Simulation summary

ordered Hf0.8Ti0.2S0.2Se1.8, two-dimensional (2D) nanosheet by r2SCAN => cell length a 3.731 angstrom, lattice constant b 16.20 angstrom, z_max − z_min of the atomic positions 3.238 angstrom
CeSI (#61) by PBEsol => cell length a 7.037 angstrom, lattice constant b 13.40 angstrom, lattice constant c 7.363 angstrom, crystal density 5.724 g/cc, nearest-neighbor distance averaged over all atoms 2.916 angstrom, minimum distance between any two atoms 2.761 angstrom [experimental value: a = 7.06 Å (on the paper's own axes), density = 5.35 g/cm³ (α, 273 K, direct density measurement)]
ScSe (P63/mmc) by PBEsol => cell length a 3.725 angstrom, lattice constant c 6.604 angstrom, crystal density 5.187 g/cc, nearest-neighbor distance averaged over all atoms 2.711 angstrom, minimum distance between any two atoms 2.711 angstrom
corundum-type Ti2O3 (#167), substitutional fluorine on the oxygen site (F_{O}), 4.17% F doping by r2SCAN => cell length a 5.105 angstrom, lattice constant c 13.80 angstrom, average distance from the dopant site to its 4 nearest neighbors 2.175 angstrom, per-atom volume change ΔV/V_0 0.669 %
MgCu2In, (110) film, about 11 Å thick by PBEsol => cell length a 4.433 angstrom, lattice constant b 6.269 angstrom, nearest-neighbor distance averaged over all atoms 2.666 angstrom, z_max − z_min of the atomic positions 9.365 angstrom
CuAgMg (#129), substitutional zinc on the copper site (Zn_{Cu}), on 1 of 8 sublattice sites by PBEsol (remark: doubtful: the k-mesh, or the interpolation on it, may be too coarse) => cell length a 3.075 angstrom, lattice constant c 9.920 angstrom
Ti5GeSb2 (#15), substitutional indium on the germanium site (In_{Ge}), on 1 of 4 sublattice sites by r2SCAN => cell length a 11.67 angstrom, lattice constant b 10.44 angstrom, lattice constant c 5.233 angstrom, average distance from the dopant site to its 10 nearest neighbors 2.774 angstrom, per-atom volume change ΔV/V_0 1.565 %
RhFe7 (#229) by PBEsol => cell length a 5.699 angstrom
W3Ti (#166) by r2SCAN => cell length a 8.905 angstrom, lattice constant c 2.767 angstrom, crystal density 15.71 g/cc, nearest-neighbor distance averaged over all atoms 2.731 angstrom, minimum distance between any two atoms 2.731 angstrom
Ge7C (#160), (111) biaxial strain, ε_∥ = -1.6% by PBEsol => cell length a 7.532 angstrom, lattice constant c 9.451 angstrom
CdPdCe (#189) by PBEsol => cell length a 7.532 angstrom, lattice constant c 3.983 angstrom, crystal density 9.138 g/cc, nearest-neighbor distance averaged over all atoms 2.867 angstrom, minimum distance between any two atoms 2.746 angstrom [experimental value: a = 7.681 Å]
CdHg3Te4 (P-4m2) by r2SCAN => cell length a 4.652 angstrom, lattice constant c 13.11 angstrom